{"compound": "Ni3InAl2", "space_group": "P4/mmm", "method": "LDA (VWN)", "electronic density of states near the Fermi level (within about 0.2 eV) [states/eV per atom]": 0.367}
{"compound": "Ru2Ni", "space_group": "I4/mmm", "method": "SOGGA", "V/N [Å^3/atom]": 12.4}
{"compound": "CdHg₃Zn₂Se₆", "space_group": "P1", "method": "DFT (r2SCAN)", "remark": "doubtful: the gap is so narrow that the bands may be inverted", "electron band mass [m_e]": 0.03}
{"compound": "YGa3", "space_group": "Pm-3m", "method": "DFT (r2SCAN)", "E_form [eV per atom]": -0.55}
{"compound": "Ta₂Nb₂AsN₃", "space_group": "Pmm2", "system": "-1.6% biaxial strain in the (001) plane", "method": "hybrid DFT (HSE06)", "computed direct gap Eg,dir [eV]": 0.807, "elastic strain energy [meV/atom]": 12.86, "average in-plane stress (tensile positive) [GPa]": -10.76}
{"compound": "VTa₃CN₃", "space_group": "P3m1", "method": "DFT (PBEsol)", "min. optical phonon freq. at Γ (imag. as negative) [cm^-1]": 99.08, "phonon-limited basal-plane resistivity at 300 K [uOhm cm]": 18.75, "phonon-limited resistivity along the c axis at 300 K [uOhm cm]": 154.1, "electron-phonon coupling constant λ": 0.270, "mean free path of electrons at 300 K [nm]": 6.095}
{"compound": "antimonselite (Sb₂Se₃)", "method": "rVV10", "E_form [eV per atom]": -0.25, "experimental value": "formation enthalpy -127.7 kJ/mol (298 K)"}
{"compound": "PbO", "space_group": "Pnma", "system": "at 2 GPa", "method": "r2SCAN+rVV10", "remark": "doubtful", "longest O–X distance (X = first-shell neighbor) [Å]": 2.394}
{"compound": "TiIrAl₅", "space_group": "P4/mmm", "method": "DFT (r2SCAN)", "calculated density [g/cm3]": 5.513, "mean nearest-neighbor separation [Å]": 2.584, "lattice constant a [Å]": 4.141, "unit-cell edge length c [Å]": 6.586, "mean distance d_avg of the 8 nearest atoms from the Ir site [Å]": 2.492}
{"compound": "orthorhombic perovskite BiInO₃", "space_group": "Pna2₁", "system": "+1.2% biaxial strain in the (001) plane", "method": "DFT (r2SCAN)", "remark": "doubtful: two programs disagree under PBEsol", "longest In–X distance (X = first-shell neighbor) [Å]": 2.252}
{"compound": "TiCoNiAl", "space_group": "F4̄3m", "method": "PET-OMat-S (machine-learned potential)", "K0 [GPa]": 165}
{"compound": "Mg2CdZnTe4", "space_group": "Amm2", "method": "DFT (r2SCAN)", "total (electronic + ionic) dielectric constant": 8.9}
{"compound": "CuAuIn₄", "space_group": "P4/mmm", "method": "PET-OMAD-S (machine-learned potential)", "Hill-averaged shear modulus GH [GPa]": 21.52, "polycrystalline Young's modulus (Hill) [GPa]": 58.22, "max. Γ phonon freq. (computed cell) [cm^-1]": 164.7, "mixing energy relative to AuIn₂ and CuIn₂ in the Fm3̄m structure [meV/atom]": 5.075, "Poisson's ratio νH in the Hill approximation": 0.352, "vL (polycrystal) [km s⁻¹]": 3.219}
{"compound": "CaMn2Bi2", "space_group": "P-3m1", "method": "HISS", "remark": "not the ground state", "magnetic moment per atom [μB per atom]": 2.00}
{"compound": "Cu₂MnTiS₂Se₂", "space_group": "Fmm2", "method": "r2SCAN+rVV10", "remark": "not the ground state", "largest on-site spin moment [Bohr magnetons]": 4.271}
{"compound": "Cd₄Zn₃S₆Se", "space_group": "R3m", "system": "at 4 GPa", "method": "vdW-DF2", "V/N [Å^3/atom]": 24.0}
{"compound": "Hf2TiTe6", "space_group": "P-3m1", "method": "BEEF-vdW", "V/N [Å^3/atom]": 31.0}
{"compound": "WSnO4", "space_group": "Pnna", "system": "+1.5% biaxial strain in the (100) plane", "method": "DFT (LDA)", "remark": "doubtful: the cell may not be fully relaxed", "computed bandgap energy [eV]": 1.61, "experimental value": "unstrained WSnO4 (α, Pnna): band gap 1.7 eV (approximate)"}
{"compound": "BaPd2Sn", "space_group": "R-3m", "method": "DFT (PBEsol)", "elastic tensor component C13 [GPa]": 28.49, "elastic tensor component C33 [GPa]": 77.35, "elastic tensor component C44 [GPa]": 13.61, "Poisson's ratio νH in the Hill approximation": 0.322, "vL (polycrystal) [km s⁻¹]": 3.440, "polycrystalline transverse sound velocity [km s⁻¹]": 1.764}
{"compound": "InAl3Se4", "space_group": "P63mc", "method": "PET-MAD-S 1.6+D3(BJ) (machine-learned potential)", "min. optical phonon freq. at Γ (imag. as negative) [cm^-1]": 12.20}
{"compound": "ferroelectric LiNbO3", "space_group": "R3c", "method": "HISS", "computed bandgap energy [eV]": 5.90, "experimental value": "band gap 4.0 eV (trigonal)"}
{"compound": "B1 MgSe", "method": "vdW-DF3-opt1", "E_form [eV per atom]": -1.31, "experimental value": "formation enthalpy -293 kJ/mol (powder, tabulated experimental enthalpy)"}
{"compound": "Mg₃BN₃", "space_group": "P4/mmm", "system": "-1% biaxial strain in the (001) plane", "method": "DFT (LDA)", "V/N [Å^3/atom]": 10.3, "experimental value": "unstrained Mg3BN3 (P63/mmc): volume 12.46 Å³/atom (diffraction)"}
{"compound": "PtAgCu₂", "space_group": "P4mm", "system": "on the lattice of NiAgCu2", "method": "DFT (r2SCAN)", "electronic density of states near the Fermi level (within about 0.2 eV) [states/eV per atom]": 0.299, "Fermi-surface average of vF [10⁵ m/s]": 9.065, "polarization-averaged intraband plasma energy [eV]": 7.326, "in-plane Drude plasma frequency [eV]": 7.503, "c-axis Drude plasma frequency [eV]": 6.960, "product of resistivity and electron mean free path, averaged over directions [10⁻¹⁶ Ω m²]": 8.690}